{"formula": "trigonal InAlN2", "sg": "No. 156", "case": "at 20 GPa", "xc": "PBEsol", "lowest ω_opt(Γ) (< 0 if imaginary) [cm^-1]": 125.6}
{"formula": "tetragonal NiAl7", "sg": "No. 139", "case": "biaxially strained by +3.6% in the (001) plane, cell otherwise fixed", "xc": "PBEsol", "lowest ω_opt(Γ) (< 0 if imaginary) [cm^-1]": 26.53}
{"formula": "trigonal InBAsSb", "sg": "No. 156", "xc": "PBE+D3", "lowest ω_opt(Γ) (< 0 if imaginary) [cm^-1]": 39.00}
{"formula": "tetragonal Li2GaAlTe4", "sg": "No. 82", "xc": "PET-MAD-S 1.6 (machine-learned potential)", "lowest ω_opt(Γ) (< 0 if imaginary) [cm^-1]": 49.36}
{"formula": "rhombohedral ScGaO3", "sg": "No. 155", "case": "biaxially strained by +2.4% in the (0001) plane, cell otherwise fixed", "xc": "PBE", "lowest ω_opt(Γ) (< 0 if imaginary) [cm^-1]": 136.5}
{"formula": "rhombohedral NaBiSeTe", "sg": "No. 160", "xc": "PET-MAD-S 1.6 (machine-learned potential)", "lowest ω_opt(Γ) (< 0 if imaginary) [cm^-1]": 63.68}
{"formula": "rhombohedral YAlO3", "sg": "No. 155", "case": "at 2 GPa", "experimental value": "YAlO3 (Pnma) at ambient pressure: refractive index 1.95, size of the birefringence 0.017 (single crystal, at 589 nm); YAlO3 (orthorhombic distorted perovskite (Pbnm), Pnma) at ambient pressure: electronic permittivity 3.625 (single crystal, along b, 300 K, spectroscopic ellipsometry)", "xc": "PBEsol", "lowest ω_opt(Γ) (< 0 if imaginary) [cm^-1]": 123.4, "orientationally averaged electronic relative permittivity εr,∞": 3.965, "polarization-averaged long-wavelength refractive index": 1.991, "linear birefringence (e-ray index minus o-ray index)": -0.082}
{"formula": "monoclinic KLiMoO4", "sg": "No. 8", "xc": "MACE-MPA-0 (machine-learned potential)", "lowest ω_opt(Γ) (< 0 if imaginary) [cm^-1]": -84.26}